Calculated properties

Al3SbAs2 (space group P3m1), +2.25% shear strain between [11-20] and [1-100] / GGA-PBE / strain-induced change in total energy 1.547 meV per atom / shearing stress (τ) 0.855 GPa
carbon, 2D slab, +2% uniaxial strain in its plane, at right angles to a shortest lattice vector, other dimensions held / GGA-PBEsol / strain-induced change in total energy 10.03 meV per atom / uniaxial stress (tension positive) 6.849 N/m
Pb2TiNbO6 (lead titanium niobium oxide) (space group P4/mmm, #123) / rev-vdW-DF2 / N(E) within ~0.2 eV of E_F 0.242 states/eV per atom
hcp Re (space group P63/mmc) / PET-OMat-S (machine-learned potential) / C44 140.9 GPa / Poisson's ratio (Voigt–Reuss–Hill average) 0.313 / polycrystalline longitudinal sound velocity 5.025 km/s / polycrystalline transverse sound velocity 2.619 km/s / Debye temperature from elastic constants 353.5 K [experiment: C44 = 162.5 GPa (single crystal, 300 K), Poisson's ratio = 0.26 (hcp), longitudinal speed of sound = 5.3 km/s, transverse speed of sound = 2.89 km/s (polycrystal), Debye temperature = 450 K]
Cu2GaInO4 (copper gallium indium oxide) (space group P-3m1, #164) / AM05 (remark: doubtful) / hole effective mass m_h* harmonically averaged over directions 3.175 m0
Hf2Ta3NbN6 (hafnium tantalum niobium nitride) (space group P-6m2, #187) / r²SCAN / volume 10.9 Å³/atom
ScGaN2 (space group P3m1) / GGA-PBE / calculated E_g (direct) 2.172 eV
Mo4S4SeTe3 (space group Pm, #6), -0.5% biaxial strain in the (001) plane / r2SCAN+D3(BJ) / calculated E_g (direct) 1.190 eV
Ti-Mo-Pt compound Ti2MoPt (space group Fm-3m, #225) / rev-vdW-DF2 / avg. Fermi velocity v_F 3.386 10⁵ m/s
VFeP (vanadium iron phosphide) (space group Pnma, #62) / GGA-PBE / magnetic moment per atom 0.00 Bohr magnetons per atom
zinc-blende aluminum nitride, -1.6% biaxial strain in the (001) plane / GGA-PBE / strain-induced change in total energy 4.885 meV per atom / average in-plane stress (tensile positive) -4.698 GPa
InAl2P3 (space group P3m1), -3.6% biaxial strain in the (0001) plane / GGA-PBE / volume 21.7 Å³/atom